Simulation summary

## cubic CdCsCl3 in Pm-3m, no. 221
MS2 results
average volume per atom: 29.2 A^3/atom
experiment: volume 28.12 Å³/atom (diffraction)

## InTlS2-III in P63/mmc, no. 194
DFT-LDA results
average volume per atom: 22.8 A^3/atom
experiment: volume 23.43 Å³/atom (diffraction)